DFT results

When AlGd2O3N in I4mm, #107 is calculated with HSE06, the theoretical E_gap is 2.26 eV.
We ran HSE06 on Be2MgF6 in I4/mmm, #139 and found that its theoretical E_gap is 9.28 eV.
We ran HSE06 on Sn2CuSb3 in Cc, #9 and found that its theoretical E_gap is 0.00 eV.
We ran r²SCAN on PtNiCsGe2 in C2, #5 and found that its theoretical E_gap is 0.00 eV.
We ran HSE06 on GaVO4 in Cmcm and found that its theoretical E_gap is 4.76 eV.
We ran r²SCAN on Hf4CN in P-3m1, #164 and found that its theoretical E_gap is 0.00 eV.
When VTlCl3 in P6_3/mmc, #194 is calculated with HSE06, the theoretical E_gap is 3.48 eV.
When MgK2P2S6 in P2_1/c, #14 is calculated with DD-r2SCANH, the theoretical E_gap is 5.31 eV.
When CaSiF6 in P-31c, #163 is calculated with r²SCAN, the theoretical E_gap is 8.73 eV.
We ran HSE06 on Sr2Si3O8 in P2_1/c, #14 and found that its theoretical E_gap is 6.26 eV.
When Pb3O4 in P21/c is calculated with HSE06, the theoretical E_gap is 2.99 eV. When Pb3O4 (red lead, P42/mbc) is measured, the band gap is 2.25 eV.
When GeAs in R-3, #148 is calculated with HSE06, the theoretical E_gap is 1.81 eV. When GeAs (monoclinic layered, C2/m) is measured, the band gap is 0.8 eV (single crystal, 77 K, scanning tunnelling spectroscopy).
When SrZn2(AsO4)2 in P21/c is calculated with r²SCAN, the theoretical E_gap is 3.76 eV.
When Cd2GeSiP4 in I-4, #82 is calculated with DD-RSH-CAM with spin-orbit coupling, the theoretical E_gap is 2.06 eV.
We ran HSE06 on Mo15PtO47 in P1, #1 and found that its theoretical E_gap is 1.93 eV.
We ran r²SCAN on AuAg2Ti in P4/nmm, #129 and found that its theoretical E_gap is 0.00 eV.
When Al3Si in Pm-3m is calculated with r²SCAN, the theoretical E_gap is 0.00 eV.
We ran G0W0 with spin-orbit coupling on AlKTe2 in I-42d, #122 and found that its theoretical E_gap is 3.44 eV.
We ran r2SCAN+rVV10 on Zr3CdSe3S4 in R-3, #148 and found that its theoretical E_gap is 1.30 eV.
When TiZr2Ba2O8 in Cm, #8 is calculated with r²SCAN, the theoretical E_gap is 3.04 eV.
We ran HSE06 on SrBa2Cs2O4 in P-3m1, #164 and found that its theoretical E_gap is 2.58 eV.
We ran HSE06 on MoLaCa2O5N in Cmc2_1, #36 and found that its theoretical E_gap is 4.38 eV.
When Ta2VO15As3 in P-1, #2 is calculated with HSE06, the theoretical E_gap is 3.48 eV.
When Ge4SiS6 in Cc, #9 is calculated with HSE06, the theoretical E_gap is 2.22 eV.